Computed values

Experimentally, PtP2 (Pa-3) has a volume of 15.40 Å³/atom (diffraction). At the PBEsol level, pyrite-type PtP₂ (Pa3̄) shows a cell volume per atom of 15.4 Å³/atom.
According to HSE06, Pb₄Sc₅ (C2/m) has an average DOS within approximately ±0.2 eV of the Fermi level of 0.520 states/eV per atom.
According to rVV10, ReSnS2Se2 (P-3m1) has an E_f of -0.19 eV/atom.
At the r2SCAN level, Co₈WTiTa₂ (P4̄m2) (pressurized to 4 GPa) shows a calculated band-gap energy of 0.00 eV.
At the LDA level, Pt₃Ag₂IrMo₂ (Pmm2) shows an average DOS within approximately ±0.2 eV of the Fermi level of 0.957 states/eV per atom.
According to MACE-MPA-0 (machine-learned potential), IrCo₂MoSi₅ (Cm) (remark: without LO-TO splitting) has a highest Γ-point phonon frequency of 365 cm⁻¹.
According to PBEsol+SOC, AlCu₁₄Mn (P4/mmm) has an average DOS within approximately ±0.4 eV of the Fermi level of 0.363 states/eV per atom, a max. atomic spin moment ms of 3.650 μ_B and a largest single-atom μ_orb (magnitude) of 0.009 μ_B.
According to HSE06, AlIn₄P₄As (R3m) (+2% equibiaxial strain in (112̄0), other strain components zero) has a calculated band-gap energy of 1.01 eV.
According to GW (G0W0 from r2SCAN), Pb₄MgS₂Se₃ (R3m) has a calculated band-gap energy of 1.36 eV.
According to WC, Ni₅Fe₃Mn₂ (P4/mmm) has a magnetization M of 1.27 μB/atom.
At the MACE-MPA-0 (machine-learned potential) level, Cr₂Ti₃C₂N₃ (R3m) shows a stiffness matrix element C11 of 427.4 GPa, a stiffness matrix element C12 of 152.1 GPa, a stiffness matrix element C13 of 139.8 GPa, a stiffness matrix element C33 of 341.1 GPa and a stiffness matrix element C44 of -271.0 GPa.
At the r2SCAN level, CoAlGe (P42/mmc) shows a crystallographic density Dx of 6.093 g/cm^3 and a mean nearest-neighbour distance of 2.412 Å.
According to HISS, C5H4N2O3S2 (P-1) has a calculated Eg^dir of 3.811 eV.
At the B1WC level, Hg₃Cd₂S₂Se₃ (Cm) (-1.2% equibiaxial strain in (100)) shows a calculated band-gap energy of 0.49 eV.
According to HSE06+D3, InBiTe₃ (R3m) (same cell size and shape as BiAsTe₃) has a mean nearest-neighbour distance of 2.952 Å and an In-site bond length averaged over the 6 nearest neighbours of 2.958 Å.
According to r2SCAN, Sr6TaO8 (Fm-3m) (-2% biaxial strain in the (001) plane) has a crystallographic density Dx of 5.373 g/cm^3, a mean nearest-neighbour distance of 2.280 Å, a shortest bond length from O to its first coordination sphere of 2.014 Å, a maximum distance from O to its first-shell neighbors of 2.582 Å and a strain along the (001) plane normal of 1.289 %.
At the OFR2 level, FeWV₆ (P4/mmm) shows a calculated band-gap energy of 0.00 eV.
According to SevenNet-l3i5 (machine-learned potential), Sn3CuAg2 (R-3c) has an E_f of 0.04 eV/atom.
According to MACE-MPA-0 (machine-learned potential), NiCoP (P4/nmm) has a stiffness matrix element C44 of 68.62 GPa, a Poisson's ratio (Hill) of 0.346, a polycrystalline P-wave velocity of 6.438 km s⁻¹, a transverse sound velocity vt of the polycrystalline aggregate of 3.127 km s⁻¹ and an elastic Debye temperature θD of 472.2 K.
According to r2SCAN, In₄Sc₅Ge (P4/mmm) (+3% equibiaxial strain in (110), other strain components zero) has a mean nearest-neighbour distance of 3.100 Å, a shortest bond length from Ge to its first coordination sphere of 2.917 Å and a maximum distance from Ge to its first-shell neighbors of 3.258 Å.
According to PBEsol+SOC, CrIr5 (Cmmm) (spins parallel) has a magnetization M of 0.14 μB/atom.
According to LDA, ZnMg₅S₂Te₄ (P3m1) has an average electron effective mass of 0.18 m_0.
At the mBEEF level, NbWMoSe6 (Cm) shows an average DOS within approximately ±0.2 eV of the Fermi level of 0.403 states/eV per atom.
When SiSe2 (Ibam) is measured, the density is 3.65 g/cm³. At the r2SCAN level, SiSe₂ (Fd3̄m) shows a crystallographic density Dx of 2.118 g/cm^3, a mean nearest-neighbour distance of 2.279 Å, a unit-cell parameter a of 10.53 Å and a Se-site bond length averaged over the 2 nearest neighbours of 2.279 Å.
At the SevenNet-l3i5 (machine-learned potential) level, In3P2As (Immm) shows a Voigt–Reuss–Hill shear modulus of 25.59 GPa, a VRH Young's modulus of 68.33 GPa, a Poisson's ratio (Hill) of 0.335, a polycrystalline P-wave velocity of 4.146 km s⁻¹, a transverse sound velocity vt of the polycrystalline aggregate of 2.064 km s⁻¹ and an elastic Debye temperature θD of 245.4 K.
At the MACE-MPA-0 (machine-learned potential) level, Ni2PtSi (Pmma) shows a wavenumber of the lowest-lying optical phonon at the Brillouin zone centre (negative if imaginary) of -70.67 cm⁻¹.
At the PBEsol level, C₄H₇I₂NTe₂ (Cc) (remark: doubtful) shows a mh* (harmonic average over directions) of 3.285 m_0.
At the PBEsol level, MgTiH6 (R-3) shows a crystallographic density Dx of 2.010 g/cm^3, a mean nearest-neighbour distance of 1.818 Å, a unit-cell parameter a of 3.928 Å, a lattice constant c of 14.51 Å and a H-site bond length averaged over the 2 nearest neighbours of 1.855 Å.
At the HSE06 level, SrPtCuGa2 (P4/nmm) (+1.5% biaxial strain in the (001) plane) shows a calculated band-gap energy of 0.00 eV.
According to PET-OMat-S (machine-learned potential), Ag₈V (I4/mmm) (remark: without LO-TO splitting) has a highest Γ-point phonon frequency of 172 cm⁻¹.
According to HSE06, Ir₇OsNi₂Fe₂ (Cmm2) (remark: doubtful) has a cell volume per atom of 13.5 Å³/atom.
At the HSE06 level, TiNb₇ (I4/mmm) shows an elastic Debye temperature θD of 226.0 K.